When weberite-type La$_3$NbO$_7$ [Pnma, orthorhombic] (-2.4% biaxial strain in the (100) plane) is calculated with r2SCAN meta-GGA, the lattice constant a is 7.912 Å, the lattice constant b is 10.90 Å, the lattice constant c is 7.500 Å, the density is 6.381 g/cm³, the mean distance to the nearest neighbour is 2.137 Å and the shortest distance from O to its first shell of neighbours is 1.950 Å. Experiment gives La3NbO7 (Pnma) a = 7.747, b = 11.149, c = 7.611 Å (diffraction, on the paper's own axes).

We ran r2SCAN meta-GGA on Sn$_7$Se$_5$Te$_2$ [R$\bar{3}$m, rhombohedral] and found that its lattice constant a is 4.330 Å, its lattice constant c is 74.06 Å, its density is 6.135 g/cm³, its mean distance to the nearest neighbour is 3.048 Å, its shortest distance from Te to its first shell of neighbours is 3.153 Å and its longest distance from Te to its first shell of neighbours is 3.154 Å.

We ran r2SCAN+D3(BJ) on C$_2$Cl$_{16}$Si$_6$ [P$\bar{1}$, triclinic] (at 4.5 GPa) and found that its lattice constant a is 7.996 Å, its lattice constant b is 8.367 Å, its lattice constant c is 8.517 Å, its density is 2.588 g/cm³, its mean distance to the nearest neighbour is 1.968 Å and its shortest distance from Cl to its first shell of neighbours is 2.001 Å.

We ran r2SCAN meta-GGA on MoIr [Pnma, orthorhombic] (-2% uniaxial strain along [001]) and found that its lattice constant a is 9.674 Å, its lattice constant b is 4.451 Å, its lattice constant c is 5.457 Å, its density is 16.29 g/cm³, its mean distance to the nearest neighbour is 2.712 Å and its shortest distance from Ir to its first shell of neighbours is 2.701 Å.

We ran r2SCAN+rVV10 on carbon dioxide [Cmce, orthorhombic] (remark: doubtful) and found that its lattice constant a is 5.285 Å, its lattice constant b is 4.755 Å and its lattice constant c is 6.433 Å.

We ran r2SCAN meta-GGA on BeCu2GeSe4 [I-42m] and found that its lattice constant a is 5.383 Å, its lattice constant c is 11.22 Å, its density is 5.359 g/cm³ and its mean distance to the nearest neighbour is 2.320 Å.

When monoclinic silver antimony sulfide [C2/c, monoclinic] (+1.2% biaxial strain in the (100) plane) is calculated with r2SCAN meta-GGA, the lattice constant a is 12.64 Å, the lattice constant b is 4.670 Å, the lattice constant c is 13.43 Å, the density is 4.979 g/cm³, the mean distance to the nearest neighbour is 2.454 Å and the shortest distance from S to its first shell of neighbours is 2.391 Å. When AgSbS2 (C2/c) is measured, a = 12.859, c = 13.227 Å (295 K, powder XRD, on the paper's own axes). When unstrained AgSbS2 (miargyrite, C2/c) is measured, the density is 5.26 g/cm³.

When Rh$_2$Co$_3$ [Fmmm, orthorhombic] is calculated with GGA-PBEsol, the lattice constant a is 2.652 Å, the lattice constant b is 4.338 Å, the lattice constant c is 21.08 Å, the density is 10.48 g/cm³, the mean distance to the nearest neighbour is 2.429 Å and the shortest distance from Co to its first shell of neighbours is 2.369 Å.